Computed values

| Crystal | Symmetry | System | experimental value | Functional | Remark | Result |
|---|---|---|---|---|---|---|
| Fe4CoNiB4 | C2/m | - | - | PBEsol | - | mean atomic volume 8.4 Å3/atom |
| CaWSe2O2 | I41 | - | - | TASK | doubtful | mh* (harmonic average over directions) 1.570 m_0 |
| TaSnSe2 | P-6m2 | - | - | MS-PBEl | - | density of electronic states g(E) within roughly 0.4 eV on either side of the Fermi level 0.411 states/eV per atom |
| MgSc2CSn | P4/mmm | - | - | PBEsol | - | bulk resistivity × MFP, basal plane 74.56 10⁻¹⁶ Ω m²; c-axis resistivity scaling figure of merit (ρ0λ) 51.81 10⁻¹⁶ Ω m²; Poisson's ratio (Voigt–Reuss–Hill average) 0.172; polycrystalline longitudinal sound velocity 6.712 km/s; transverse acoustic velocity vT in polycrystalline form 4.223 km/s; ΘD (elastic) 531.3 K |
| Ni5Al3 | Cmmm | biaxially strained by +3% in the (010) plane | - | LDA | - | mean atomic volume 11.1 Å3/atom |
| PtMnTe4 | P2/m | - | - | HSE12s | not the ground state | largest on-site spin moment 4.359 μ_B |
| Zn7S2Se2Te3 | C2/m | - | - | r2SCAN | - | theoretical density 6.173 g/cm^3; mean distance to the closest neighbouring atom 2.576 Å; lattice parameter along the a axis 17.30 Å; b-axis lattice constant 3.744 Å; lattice parameter c 9.623 Å; conventional unit-cell parameter β 113.5 ° |
| F (fluorine) | Fmmm | pressure: 2 GPa | - | rVV10 | doubtful: two programs disagree under rVV10 | mean atomic volume 12.4 Å3/atom |
| K2HfF4BrCl | Cm | pressure: 3 GPa | - | r2SCAN | - | ε(0) 6.6 |
| BaGa2 | I41/amd | - | - | PBEsol | - | calculated bandgap 0.00 eV |
| Cu2Si | Cmcm | - | - | PBEsol | - | bulk modulus 158 GPa |
| PdFeOTe | P4/nmm | - | - | optB88-vdW+U | - | magnetic moment per atom 1.03 μ_B/atom |
| KBeN | Cmce | - | - | PBEsol | - | formation energy from the elements -0.57 eV atom⁻¹ |
| Ac2YTl3Te6 | C2/m | +2% biaxial strain in the (010) plane | - | HSE06 | - | calculated bandgap 1.75 eV |
| YN | P63/mmc | +3% shear strain between [1-100] and [11-20] | unstrained YN (Fm-3m): smallest direct gap = 1.45 eV (powder, optical absorption edge) | r2SCAN+rVV10 | - | calculated Eg^dir 1.367 eV |
| RhNiZn2 | P4/mmm | - | - | LDA | - | mean atomic volume 12.1 Å3/atom |
| Pt5ZnAl2 | Cmmm | - | - | HISS | - | density of electronic states g(E) within roughly 0.2 eV on either side of the Fermi level 0.126 states/eV per atom |
| pyrite-type SiN2 | - | +2% [111] uniaxial strain, lateral dimensions fixed | - | r2SCAN | - | ε(0) 11.1 |
| MnFe2Si | Fm-3m | -0.8% biaxial strain in the (110) plane | unstrained MnFe2Si (L21, Fm-3m): saturation moment per atom = 0.44 μB (spontaneous magnetisation at 4.2 or 5 K) | LDA | - | magnetic moment per atom 0.75 μ_B/atom |
| Sc2CrAuC | P4/mmm | pressure: 4 GPa | - | r2SCAN | - | lattice parameter along the a axis 4.520 Å; lattice parameter c 3.830 Å; theoretical density 7.449 g/cm^3; mean distance to the closest neighbouring atom 2.262 Å; mean distance between the chromium site and the 2 closest atoms 1.915 Å |
| BeCdO2 | P-4m2 | - | - | r2SCAN+D3(BJ) | - | minimum optical phonon frequency ω_min at the Γ point (imaginary modes negative) 165.8 cm⁻¹; average high-frequency dielectric constant 4.457; polarization-averaged long-wavelength refractive index 2.111 |
| GaAsO4 (gallium arsenate) | Cmmm | keeping the AlAsO4 lattice | - | r2SCAN | - | ε(0) 12.3 |
| thortveitite-type indium germanate | C2/m | - | - | vdW-DF-cx | - | formation energy from the elements -1.64 eV atom⁻¹ |
| KAgZnS2 | P2/c | - | - | r2SCAN | - | electron effective mass m* 0.38 m_0 |